Computed values

Task: estimate the DFT (PBEsol) result for the (110) face of tetrataenite (NiFe) (10.7 Å film).
Answer: work function 4.67 eV

Q: What does DFT (PBE) give for Ge2CSi5 in Pm?
A: The density of states within about 0.4 eV of the Fermi level is 0.136 states/eV per atom.

Q: What does DFT (PBEsol) give for the (001) surface of Ta3V2C5 in Immm (23.0 Å film)?
A: The mean distance to the nearest neighbour is 2.135 Å, the distance between the film's outermost nuclei is 21.36 Å and the shortest distance between two atoms is 2.054 Å.

Task: estimate the HSE06 hybrid DFT result for rutile TiO<sub>2</sub>(001) in #136 (4.4 Å film).
Answer: calculated band gap 3.01 eV
When bulk TiO2 (rutile, P42/mnm) is measured, the band gap is 3.05 eV (approximate).

Task: estimate the DFT (PBEsol) result for neutral antisite aluminum on the platinum sublattice (site 4 of 4) in ordered Pt<sub>5</sub>Ga<sub>0.5</sub>Al<sub>0.5</sub>P in #47 (28-atom cell).
Answer: largest shift of a host atom 0.216 Å

Q: What does PBE+D3(BJ) give for GaBAsSb(11-20) in #160 (7.6 Å film) (remark: doubtful: it includes the strain energy of another functional's geometry)?
A: The surface energy is 0.94 J/m2.

Q: What does r2SCAN meta-GGA give for spinel CdCr<sub>2</sub>S<sub>4</sub>?
A: The largest spin moment on one atom is 2.806 μB.
When it is measured, the ordered moment is 3 μB (normal cubic spinel, single crystal, for Cr, 2 K, SQUID magnetometry).

Task: estimate the DFT (PBEsol) result for the (010) surface of TiGe2 in Immm (5.3 Å film).
Answer: density of states within about 0.2 eV of the Fermi level 0.741 states/eV per atom

Task: estimate the r2SCAN meta-GGA result for a substitutional sodium impurity at the calcium site in CaMgF<sub>4</sub> in #123 (1 in 4).
Answer: substitution energy 7.14 eV

Task: estimate the DFT-LDA result for Ir<sub>3</sub>Al in #221.
Answer: density of states within about 0.4 eV of the Fermi level 0.927 states/eV per atom

Task: estimate the DFT (PBEsol) result for ordered In<sub>0.5</sub>Ga<sub>0.5</sub>P<sub>0.5</sub>Sb<sub>0.5</sub> in #156.
Answer: volume 26.9 Å³/atom

Task: estimate the HSE06@PBE result for a sheet of ordered InSe<sub>0.5</sub>S<sub>0.5</sub> in #156 (3 layers) (remark: doubtful).
Answer: ionization potential 6.22 eV

Task: estimate the PBE+D3(BJ) result for a neutral germanium monovacancy in Y<sub>2</sub>GeI<sub>2</sub> in #166 (35-atom cell).
Answer: mean outward shift of the defect site's first shell of neighbours 0.041 Å and largest shift of a host atom 0.058 Å

Q: What does HSE06 hybrid DFT give for a (100) film of WRuO<sub>4</sub> (about 10 Å thick ({110} on the underlying tetragonal axes))?
A: The calculated band gap is 0.00 eV.

Task: estimate the PBE+D3 result for As substituting for Te (next to 2 Hg and 2 Zn) in CdHg2ZnTe4 in Pmm2 (25% As).
Answer: calculated gap between filled and empty levels 0.000 eV

Q: What does DFT (PBEsol) give for S substituting for Br in PbFBr in P4/nmm (1 in 8)?
A: The substitution energy is 2.52 eV.

Q: What does DFT (PBEsol) give for a substitutional sulfur impurity at the arsenic site in ordered AlP<sub>0.5</sub>As<sub>0.5</sub> in #160 (under +1.2% of biaxial strain in the (0001) plane ({111} on the underlying cubic axes), 1 in 7)?
A: The lattice constant a is 3.989 Å, the lattice constant c is 19.05 Å, the mean distance from the doped site to its 4 nearest neighbours is 2.445 Å and the change in volume per atom is -0.872 %.

Q: What does LDA (VWN) give for the (10-10) surface of CoCu in P-3m1 (8.6 Å film) (remark: doubtful: it includes the strain energy of another functional's geometry)?
A: The surface energy is 2.39 J/m2.

Q: What does r2SCAN meta-GGA give for a neutral tin monovacancy (next to 6 Au) in Au<sub>5</sub>CuSn<sub>6</sub> in #12 (36-atom cell, from the pure elements) (remark: doubtful: it includes the strain energy of another functional's geometry)?
A: The formation energy is 0.97 eV.

Task: estimate the SCAN result for a sheet of Sn<sub>2</sub>GeSe<sub>6</sub> in #12 (2 layers).
Answer: electron effective mass 0.32 m_e

Task: estimate the SevenNet-0 (machine-learned potential) result for TaVN<sub>2</sub> in #38.
Answer: shear modulus (Hill average) 114.0 GPa, Young's modulus (Hill average) 305.8 GPa, highest zone-centre vibration of the computed cell 591.1 cm⁻¹, Poisson's ratio (Hill average) 0.342, longitudinal speed of sound in a polycrystal 6.656 km/s and transverse speed of sound in a polycrystal 3.264 km/s

Q: What does DFT (PBE) give for Sc<sub>2</sub>TiSiO<sub>7</sub>(010) in #8 (8.8 Å film)?
A: The surface energy is 1.14 J/m2.

Task: estimate the mBJ result for a neutral nitrogen interstitial in YSc<sub>2</sub>Al<sub>3</sub>N<sub>6</sub> in #5 (36-atom cell).
Answer: net spin moment of the cell 1 μB and largest spin moment on one atom 0.251 μB

Q: What does PET-OMAD-S (machine-learned potential) give for In substituting for Si (site 1 of 4) in Si6C5Ge in Pmm2 (1 in 24)?
A: The substitution energy is 2.12 eV.

Task: estimate the SevenNet-0 (machine-learned potential) result for AlGa<sub>5</sub>P<sub>6</sub> in #8.
Answer: volume 20.9 Å³/atom

Task: estimate the HSE06 hybrid DFT result for chalcopyrite MgGeAs<sub>2</sub>(110) (4.2 Å film).
Answer: calculated band gap 1.71 eV

Q: What does HSE06@PBE give for a sheet of MoSSe in P-3m1 (3 layers)?
A: The calculated smallest direct gap is 2.233 eV.

Task: estimate the DFT (PBEsol) result for GaSb(100) in #119 (13.6 Å film).
Answer: mean distance to the nearest neighbour 2.793 Å, distance between the film's outermost nuclei 11.21 Å and shortest distance between two atoms 2.775 Å

Task: estimate the PBE0@PBE result for a sheet of ordered GaTe<sub>0.5</sub>Se<sub>0.25</sub>S<sub>0.25</sub> (remark: doubtful).
Answer: ionization potential 6.34 eV

Task: estimate the DFT-LDA result for Na<sub>4</sub>MgTe<sub>2</sub>Cl<sub>2</sub>(100) in #139 (5.9 Å film) (remark: doubtful: it includes the strain energy of another functional's geometry).
Answer: surface energy 0.19 J/m2

Q: What does HSE06 hybrid DFT give for a sheet of InAlS<sub>3</sub> in #8 (1 layer)?
A: The calculated smallest direct gap is 2.913 eV.

Q: What does r²SCAN+D3(BJ)-ATM give for Ag substituting for Ti in TiSi2O6 in C2 (1 in 4) (remark: doubtful: it includes the strain energy of another functional's geometry)?
A: The substitution energy is 13.32 eV.